{"formula": "Mg2RaSb2", "sg": "P-3m1, No. 164", "xc": "r²SCAN+rVV10", "volume [Å³ per atom]": 33.4}
{"formula": "Ti4Pb2O9F2", "sg": "C2/m, No. 12", "xc": "r²SCAN+rVV10", "volume [Å³ per atom]": 12.3}
{"formula": "AgO", "sg": "P2_1/c, No. 14", "xc": "DFT (r2SCAN)", "volume [Å³ per atom]": 13.5, "observed": "volume 13.33 Å³/atom (diffraction)"}
{"formula": "Pd4Y3As4", "sg": "Immm, No. 71", "xc": "DFT (r2SCAN)", "volume [Å³ per atom]": 18.8}
{"formula": "double perovskite RuNdSr2O6", "xc": "DFT (r2SCAN)", "volume [Å³ per atom]": 14.4}
{"formula": "AuRbO2", "sg": "Cmcm, No. 63", "xc": "DFT (r2SCAN)", "volume [Å³ per atom]": 21.7, "observed": "volume 20.89 Å³/atom (diffraction)"}
{"formula": "Ir5FeMg2B2", "sg": "P4/mbm, No. 127", "xc": "DFT (r2SCAN)", "volume [Å³ per atom]": 12.8}
{"formula": "Ga2Au3Sr", "sg": "Pnma, No. 62", "case": "no spin", "xc": "DFT (r2SCAN)", "volume [Å³ per atom]": 21.1}
{"formula": "CdIn2SiAs4", "sg": "I-42m", "xc": "DFT (r2SCAN)", "volume [Å³ per atom]": 26.2}
{"formula": "CoMn3Si4", "sg": "R3, No. 146", "xc": "DFT (r2SCAN)", "volume [Å³ per atom]": 11.5}
{"formula": "VTi3", "sg": "Pmmn, No. 59", "case": "no spin", "xc": "DFT (r2SCAN)", "volume [Å³ per atom]": 16.2}
{"formula": "CaGeO3 wollastonite", "sg": "P-1", "xc": "DFT (r2SCAN)", "volume [Å³ per atom]": 14.5, "observed": "volume 14.31 Å³/atom (diffraction)"}
{"formula": "Ca4AsCl5", "sg": "Cmmm", "xc": "DFT (r2SCAN)", "volume [Å³ per atom]": 27.7}
{"formula": "Ag3Ga(PO4)2", "sg": "C2/m", "xc": "DFT (r2SCAN)", "volume [Å³ per atom]": 11.8}
{"formula": "In2AlSb3", "sg": "I-4m2", "xc": "r²SCAN+rVV10", "volume [Å³ per atom]": 32.7}
{"formula": "MnAl3", "sg": "I4/mmm", "xc": "DFT (r2SCAN)", "volume [Å³ per atom]": 14.3}